When copper(II) selenide (Pmmn) is calculated with r2SCAN+rVV10, the volume per atom is 18.2 Å^3/atom. As measured, CuSe (P63/mmc) has a volume of 19.31 Å³/atom (diffraction).

When PdAsSe (C2/c) is calculated with r2SCAN+rVV10, the volume per atom is 21.3 Å^3/atom. In the lab, PdAsSe (P213) shows a volume of 18.87 Å³/atom (diffraction).

We ran r2SCAN+rVV10 on CsClO2 (Cmcm) and found that its volume per atom is 22.0 Å^3/atom.

When NiThAsN (P4/nmm) is calculated with r2SCAN+rVV10, the volume per atom is 16.9 Å^3/atom.

We ran r²SCAN on Al2ScO3N (R3m) and found that its volume per atom is 10.4 Å^3/atom.

We ran r²SCAN on technetium mononitride (P6_3/mmc) and found that its volume per atom is 9.6 Å^3/atom.

We ran GGA-PBEsol on TaSm3O7 (Amm2) and found that its volume per atom is 13.8 Å^3/atom.

When Pa3LaO9 (P3m1) is calculated with r²SCAN, the volume per atom is 13.9 Å^3/atom.